According to GGA-PBEsol, monoclinic Sr2Mg2Zn3AuGa4 in Cm, No. 8 has a volume of 20.5 Å³/atom.
According to HSE06+D3, monoclinic LiTlCl4 in C2/m, No. 12 has a volume of 24.7 Å³/atom.
According to GGA-PBEsol, tetragonal Ni4Ag3 in I4/mmm, No. 139 has a volume of 13.1 Å³/atom.
According to Stillinger-Weber (force field), monoclinic Hg2Zn2STe3 in Cm, No. 8 has a volume of 28.7 Å³/atom.
At the GGA-PBEsol level, Ca2Al2O5 in Ima2 shows a volume of 11.3 Å³/atom.
As measured, Cu3Sn (Cmcm) has a volume of 14.29 Å³/atom (293 K, diffraction). At the r²SCAN+SOC level, tetragonal Cu3Sn in I4/mmm, No. 139 shows a volume of 14.0 Å³/atom.
According to SevenNet-l3i5 (machine-learned potential), RuNi4Al5 in C2/m has a volume of 12.4 Å³/atom.
According to r²SCAN, monoclinic Co2Pd2Ni5 in C2/m, No. 12 has a volume of 11.6 Å³/atom.
According to GGA-PBEsol, ScInN2 in P3m1 has a volume of 14.8 Å³/atom.
According to PET-OMAD-S (machine-learned potential), monoclinic Cu2Ga4P2SeS3 in C2, No. 5 has a volume of 19.4 Å³/atom.
According to GGA-PBEsol, rhombohedral Ta2Nb5 in R-3m, No. 166 has a volume of 17.6 Å³/atom.
According to PET-OMat-S (machine-learned potential), hexagonal Ta2Ti in P63/mmc, No. 194 has a volume of 18.1 Å³/atom.
According to r²SCAN+D3(BJ), monoclinic InAt3 in C2/m, No. 12 has a volume of 43.0 Å³/atom.
At the r²SCAN level, rhombohedral BeCd3TeSe3 in R3m, No. 160 shows a volume of 27.0 Å³/atom.
According to r²SCAN, cubic Sc5AgS8 in F-43m, No. 216 has a volume of 22.1 Å³/atom.
At the GGA-PBEsol level, Ag2TlAsS4 in I222 shows a volume of 22.6 Å³/atom.